* Fe4CoAlSi4 (space group R3m, #160): r²SCAN V/N 10.3 Å³/atom
* SrY5P2S4 (space group P-3m1, #164): PBEsol V/N 21.8 Å³/atom
* Hf3TiNi4Ge4 (space group I-42m, #121): r²SCAN V/N 16.0 Å³/atom
* Cu3SiO4 (space group I-42m, #121): r²SCAN+U V/N 11.1 Å³/atom
* AgHgAsF6 (space group P312, #149): r²SCAN+rVV10 V/N 14.8 Å³/atom
* Cs3VO4 (space group Pnma): HSE06 V/N 23.9 Å³/atom
* KAgF3 (space group Pnma, #62): HSE06 V/N 16.8 Å³/atom; vs measured: volume = 16.09 Å³/atom (293 K, diffraction)
* CsPbSb (space group P3m1, #156): r²SCAN V/N 43.4 Å³/atom